| Compound | Symmetry | Case | Theory | Remark | Result | experiment |
|---|---|---|---|---|---|---|
| In2GaAl2N5 | I-4m2 | - | PET-OMAD-S (machine-learned potential) | - | volume 12.5 Å³/atom | - |
| InGeP | P3m1, trigonal | under biaxial strain of +0.75% in the (0001) plane | DFT-HSE06 | - | volume 25.1 Å³/atom | - |
| V3TaTi2C4 | P-3m1, trigonal | - | AM05 | - | computed band gap 0.00 eV | - |
| Sc5BSn3 | P6_3/mcm, hexagonal | - | SevenNet-0 (machine-learned potential) | - | volume 21.3 Å³/atom | - |
| Al6Ga2Co | P-62m, hexagonal | - | DFT-HSE06 | - | volume 15.8 Å³/atom | - |
| GaAl6ScN8 | P3m1, trigonal | +1.2% [0001] uniaxial strain | MACE-MPA-0+D3(BJ) (machine-learned potential) | - | volume 11.1 Å³/atom | - |
| C20H17ClN2O4 | P1, triclinic | - | MVS | doubtful | hole mass (harmonic mean over directions) 6.884 m_e | - |
| corundum-type Ga2O3 | - | under biaxial strain of +2.4% in the (10-10) plane | MACE-MPA-0 (machine-learned potential) | - | volume 10.3 Å³/atom | unstrained Ga2O3 (C2/m): volume 10.44 Å³/atom (273 K, diffraction) |
| Nb2SnVS8 | Pmm2 | - | rVV10 | - | formation energy -0.80 eV/atom | - |
| TeAsBr | C2/m, monoclinic | at the lattice parameters of TeAsI | HSE06+D3 | - | mean electron effective mass 0.32 m_e | - |
| Ca4Ba2Si3GeO14 | Pm, monoclinic | - | DFT-PBEsol | doubtful | hole mass (harmonic mean over directions) 4.157 m_e | - |
| IrCoV2Si2 | P-4m2, tetragonal | at the lattice parameters of Nb2CoIrSi2 | DFT-HSE06 | - | mean distance to the nearest neighbour 2.467 Å; mean distance from the V site to its first shell of neighbours 2.696 Å | - |
| Mg4Pt2Ag | R-3m | -1.6% biaxial strain in the (0001) plane | rev-vdW-DF2 | - | density of states within about 0.2 eV of the Fermi level 0.359 states/eV per atom | - |
| PdNbTaTe6 | Cm, monoclinic | - | r²SCAN+rVV10 | - | density 7.711 g/cm³; mean distance to the nearest neighbour 2.717 Å; lattice constant a 13.70 Å; lattice constant b 3.590 Å; lattice constant c 11.27 Å; β of the conventional cell 117.1 ° | - |
| dolomite MgCaC2O6 | - | +1.6% [11-20] uniaxial strain | DFT-r2SCAN | - | static dielectric constant 7.6 | unstrained MgCaC2O6 (dolomite, R-3): static permittivity 6.8 (at GHz frequency) |
| InAu4Sb3 | Cmmm, orthorhombic | under biaxial strain of +0.75% in the (010) plane | DFT-PBEsol | - | volume 22.7 Å³/atom | - |
| Au4Ni3 | I4/mmm, tetragonal | +2.4% [100] uniaxial strain | OFR2 | - | net magnetic moment 0.14 μB/atom | - |
| NbCa2N3 | C2/c, monoclinic | - | PET-MAD-S 1.6 (machine-learned potential) | - | lowest optical phonon at the zone centre (negative if imaginary) 61.28 cm⁻¹ | - |
| Y2ScInN4 | Pmmm | - | PET-OMat-S (machine-learned potential) | - | volume 13.6 Å³/atom | - |
| Fe3Pt | P2/m | - | DFT (LDA) | - | volume 12.2 Å³/atom | Fe3Pt (Pm-3m): volume 14.49 Å³/atom (diffraction) |
| PtGe2SSe2 | P3m1, trigonal | - | DFT-PBEsol | - | volume 19.0 Å³/atom | - |
| Y2CN2O2 | P6_3/mmc, hexagonal | - | WC | - | volume 13.6 Å³/atom | - |
| BiAgRbCs | Amm2, orthorhombic | - | DFT-PBEsol | - | formation energy -0.30 eV/atom | - |
| CoCuAs | P4/nmm | - | MACE-MPA-0 (machine-learned potential) | - | elastic constant C11 178.9 GPa; elastic constant C12 82.83 GPa; elastic constant C13 77.76 GPa; elastic constant C33 209.5 GPa; elastic constant C44 -30.85 GPa | - |